{"compound": "L12 Ag3Au", "space_group": "Pm-3m", "method": "DFT-PBEsol", "wavenumber of the lowest-lying optical phonon at the Brillouin zone centre (negative if imaginary) [1/cm]": 109.3}
{"compound": "CoPtGe2", "space_group": "P21", "method": "DFT-r2SCAN", "electronic density of states near the Fermi level (within about 0.2 eV) [states/eV per atom]": 0.415}
{"compound": "BaZnOSe", "space_group": "Pm", "system": "+1.5% biaxial strain in the (001) plane", "method": "DFT-PBE", "hole effective mass (harmonic mean over directions) [m_0]": 0.670, "E_strained − E_unstrained [meV/atom]": 1.903, "half-trace of the in-plane stress tensor (compression negative) [GPa]": 0.854}
{"compound": "CuAu-type In₀.₅Ga₀.₅P", "method": "rev-vdW-DF2", "cell volume per atom [Å³/atom]": 23.5}
{"compound": "InGaNSb", "space_group": "Pmm2", "method": "DFT-PBEsol", "cell volume per atom [Å³/atom]": 20.7}
{"compound": "NbMoCo₄", "space_group": "F-43m, No. 216", "method": "MACE-MPA-0 (machine-learned potential)", "cell volume per atom [Å³/atom]": 12.4}
{"compound": "ordered Sn₀.₂Si₀.₈C", "space_group": "P3m1, No. 156", "system": "(0001) plane strained biaxially by -0.75%", "method": "DFT-PBEsol", "cell volume per atom [Å³/atom]": 11.3}
{"compound": "Mo₃ReS₈", "space_group": "Pmm2, No. 25", "system": "+1% [100] uniaxial strain, lateral dimensions fixed", "method": "PBE+D3(BJ)", "mean nearest-neighbour (NN) spacing [Å]": 2.393, "minimum distance from Mo to its nearest neighbors [Å]": 2.400, "distance from Mo to its farthest first-shell neighbor [Å]": 2.436}
{"compound": "zinc-blende InAs", "space_group": "F-43m", "method": "CHGNet 0.3.0 (machine-learned potential)", "remark": "without LO-TO splitting", "highest Γ-point phonon frequency [1/cm]": 125, "measured": "highest zone-centre phonon = 214.8 cm⁻¹"}
{"compound": "HAlO2", "space_group": "Pmn21", "method": "PBEsol+D3(BJ)", "cell volume per atom [Å³/atom]": 6.9, "measured": "volume = 7.05 Å³/atom (diffraction)"}
{"compound": "YInN₂", "space_group": "P4/nmm, No. 129", "method": "PET-MAD-S 1.6 (machine-learned potential)", "bulk modulus B [GPa]": 154}
{"compound": "FePd₄", "space_group": "R-3m, No. 166", "method": "EAM (force field)", "wavenumber of the lowest-lying optical phonon at the Brillouin zone centre (negative if imaginary) [1/cm]": 54.09}
{"compound": "Mg₆TeSO₁₂", "space_group": "R-3, No. 148", "method": "DFT-r2SCAN", "crystal density [g/cm3]": 4.029, "mean nearest-neighbour (NN) spacing [Å]": 1.854, "a-axis lattice constant [Å]": 8.368, "lattice parameter c [Å]": 10.14, "mean S-site bond distance (CN = 6) [Å]": 1.697}
{"compound": "double perovskite MgLa₂TiO₆", "system": "+1.6% [100] uniaxial strain, lateral dimensions fixed", "method": "DFT-PBEsol", "mean nearest-neighbour (NN) spacing [Å]": 2.062, "minimum distance from La to its nearest neighbors [Å]": 2.397, "distance from La to its farthest first-shell neighbor [Å]": 2.797}
{"compound": "Al2B2N3Sb", "space_group": "Amm2", "method": "PET-OMAD-S (machine-learned potential)", "ΔE_f [eV atom⁻¹]": -0.24}
{"compound": "Zr2CN", "space_group": "P4/mmm", "method": "DFT-PBEsol", "electronic density of states near the Fermi level (within about 0.2 eV) [states/eV per atom]": 0.249, "⟨v_F⟩ [10⁵ m/s]": 7.997, "G_VRH [GPa]": 184.5, "E_Hill [GPa]": 445.5, "elastic stiffness coefficient c11 [GPa]": 490.5, "elastic stiffness coefficient c12 [GPa]": 162.2}